Computed values

- Fe13Si3 (Pm-3m, no. 221): DFT (PBEsol) formation energy -0.28 eV/atom
- Co3Pt2Ni3 (P-4m2), -2% biaxial strain in the (001) plane: DFT (PBEsol) density of states within about 0.2 eV of the Fermi level 1.260 states/eV per atom, spin polarisation near the Fermi level -61.63 %, largest spin moment on one atom 1.728 μB, mean in-plane stress, positive in tension -6.197 GPa
- TiWO5 (I4mm, no. 107): DFT (PBEsol) volume 17.3 Å³/atom
- Sn2SiGe3 (P3m1, no. 156): PET-OMat-S (machine-learned potential) volume 27.3 Å³/atom
- cubic Rb2SiF6, uniaxial [001] strain of +1%, laterally clamped: DFT (PBE) (remark: doubtful) hole mass (harmonic mean over directions) 8.236 m_e
- Co4PtSi10 (C2/m): DFT (PBE) density 5.862 g/cm³, mean distance to the nearest neighbour 2.317 Å, lattice constant a 12.67 Å, lattice constant b 3.816 Å, lattice constant c 9.417 Å, β of the conventional cell 117.7 °
- W3Re (Immm, no. 71), uniaxial strain ∥ [010]: +1.6%: DFT (r2SCAN) density of states within about 0.2 eV of the Fermi level 0.590 states/eV per atom, mean Fermi velocity 6.436 10⁵ m/s, energy relative to the unstrained cell 5.262 meV/atom, uniaxial stress, positive in tension 6.714 GPa
- CuAlCr4S8 (F-43m, no. 216), uniaxial strain ∥ [111]: +1%: DFT (PBE) volume 17.7 Å³/atom
- Hf3Ti3C4 (P3m1, no. 156): MACE-MPA-0 (machine-learned potential) (remark: without LO-TO splitting) highest zone-center phonon 589 cm-1
- MoSiC2 (P6_3mc, no. 186): DFT (PBE) density of states within about 0.2 eV of the Fermi level 0.347 states/eV per atom
- HfTiSiGe (Pmm2, no. 25): r2SCAN+rVV10 density of states within about 0.2 eV of the Fermi level 0.454 states/eV per atom
- AuSn3 (I4/mmm), on the lattice of AuIn3: DFT (PBEsol) calculated band gap 0.00 eV
- CoRu2Si6 (P-3m1): SevenNet-l3i5 (machine-learned potential) elastic constant C11 152.0 GPa, elastic constant C12 133.9 GPa, elastic constant C13 147.9 GPa, elastic constant C33 282.0 GPa, elastic constant C44 70.81 GPa
- Pt3SeS5, freestanding sheet, in-plane εxx = εyy = +1.5%: DFT (PBE) calculated band gap 1.59 eV
- FeF2 (P4_2/mnm, no. 136), uniaxial strain ∥ [110]: +2%: DFT (PBEsol) (remark: not the ground state) lattice constant c 2.777 Å, density 4.398 g/cm³, mean distance to the nearest neighbour 2.029 Å, shortest distance from Fe to its first shell of neighbours 2.011 Å, longest distance from Fe to its first shell of neighbours 2.087 Å, mean transverse strain -0.647 % [measured: unstrained FeF2 (P42/mnm): a = 4.696, c = 3.308 Å (experiment column); unstrained FeF2 (rutile, P42/mnm): density = 4.28 g/cm³]
- HfZrGe2O8 (C222, no. 21): DFT (PBE) electron effective mass 0.57 m_e
- PdS2 (Pbca, no. 61), -1.6% (001) biaxial strain: PBE+D3(BJ) calculated band gap 0.00 eV [measured: unstrained PdS2 (Pbca): band gap = 0.7 eV]
- KMgYN2 (P-4m2, no. 115), under 2 GPa: DFT-LDA electron effective mass 0.33 m_e
- Rb2SnAs2 (Ibam, no. 72): DFT (r2SCAN) density 3.954 g/cm³, mean distance to the nearest neighbour 3.010 Å, lattice constant a 7.506 Å, lattice constant b 14.13 Å, lattice constant c 6.961 Å, mean distance from the Rb site to its 10 nearest neighbours 3.819 Å [measured: a = 7.454, b = 13.974, c = 6.942 Å (diffraction, on the paper's own axes)]
- TiV2NbO8 (Cmmm, no. 65): DFT-LDA density of states within about 0.4 eV of the Fermi level 0.468 states/eV per atom, spin polarisation near the Fermi level 82.33 %, largest spin moment on one atom 1.255 μB
- B3 AlP: DFT (PBEsol) hole mass (harmonic mean over directions) 0.343 m_e
- WMo3Ni4 (P-6m2, no. 187): MACE-MPA-0 (machine-learned potential) formation energy 0.15 eV/atom
- alpha-NaCoO2, uniaxial strain ∥ [1-100]: +2.4%: DFT (PBEsol) volume 9.4 Å³/atom
- YCl3, freestanding sheet, in-plane εxx = εyy = +0.75%: HSE06@PBE calculated smallest direct gap 6.805 eV